DFT results

intermetallic MgZr2Al in P4/mmm, tetragonal by r2SCAN meta-GGA => calculated VBM–CBM gap 0.0 eV
La6Sb3Se2S in C2/m, +3% uniaxial strain along [010] by HSE06 hybrid DFT => calculated VBM–CBM gap 0.0 eV
Ga2In2SSeTe2 in Pm, monoclinic by HISS => calculated VBM–CBM gap 1.4 eV
CdHgS3Te2Zn3 in Cm, monoclinic by DD-r2SCANH => calculated VBM–CBM gap 1.4 eV
AlAs2Bi2In3 in P3m1, trigonal by optB88-vdW => calculated VBM–CBM gap 0.0 eV
nickel perrhenate in P-3m1, trigonal, +3% equibiaxial strain in (0001), other strain components zero by HSE06 hybrid DFT => calculated VBM–CBM gap 5.1 eV
GeHgRb2Se4 in I-42m, tetragonal by M06-SX => calculated VBM–CBM gap 2.8 eV
intermetallic HfNbCr4 in F-43m, cubic, -1.5% equibiaxial strain in (110) by r2SCAN meta-GGA => calculated VBM–CBM gap 0.0 eV
Al2BGaN4 in I-42m, tetragonal, -3% equibiaxial strain in (001), other strain components zero by vdW-DF-C09 => calculated VBM–CBM gap 3.2 eV
intermetallic PdPtIn2 in Fm-3m, cubic, with the lattice vectors of PdNiIn2 by HSE06 hybrid DFT => calculated VBM–CBM gap 0.0 eV
intermetallic VCo3Ga2 in P4/mmm, tetragonal by PBEsol+SOC => calculated VBM–CBM gap 0.0 eV
SSb3ScTe5 in Pm, monoclinic by HSE06+D3(BJ) => calculated VBM–CBM gap 0.4 eV
intermetallic TaVGa2 in Amm2, orthorhombic by WC => calculated VBM–CBM gap 0.0 eV
3R-tungsten disulfide by r2SCANh => calculated VBM–CBM gap 1.6 eV [lab value: optical gap 2.07 eV (3R)]
scandium indium nitride (ScIn5N6) in P3m1, trigonal by HSE06 hybrid DFT => calculated VBM–CBM gap 1.2 eV
Ca2CdTe3 in P-3m1, on the lattice of Ca2MgTe3 by DD-r2SCANH => calculated VBM–CBM gap 2.2 eV
strontium calcium sulfide (SrCaS2) in P4/mmm, tetragonal, -1.5% equibiaxial strain in (001) by r2SCANh => calculated VBM–CBM gap 3.4 eV
nickel cobalt oxide (NiCoO2) in R-3m, rhombohedral by SCAN => calculated VBM–CBM gap 0.0 eV
O2S3Sb2Sr2 in C2/m, monoclinic, +2.4% equibiaxial strain in (001) by HSE06 hybrid DFT => calculated VBM–CBM gap 1.6 eV [lab value: unstrained O2S3Sb2Sr2 (P21/c): band gap 2.44 eV (powder, diffuse reflectance)]
potassium sodium tin oxide (K2Na2SnO4) in C2/m, monoclinic by HSE06 hybrid DFT => calculated VBM–CBM gap 2.7 eV
intermetallic W3Ti in Ama2, orthorhombic, with the lattice vectors of W3Mo by TPSS => calculated VBM–CBM gap 0.0 eV
tin silicide (SnSi7) in R3m, rhombohedral, -3% equibiaxial strain in (0001), other strain components zero by HSE06 hybrid DFT => calculated VBM–CBM gap 0.0 eV
Ga5PAsSb3 in R3m, -1.6% biaxial strain in the (10-10) plane by r2SCAN meta-GGA => calculated VBM–CBM gap 0.0 eV
titanium hafnium nitride (TiHfN2) in R-3m, rhombohedral by r2SCAN meta-GGA => calculated VBM–CBM gap 0.0 eV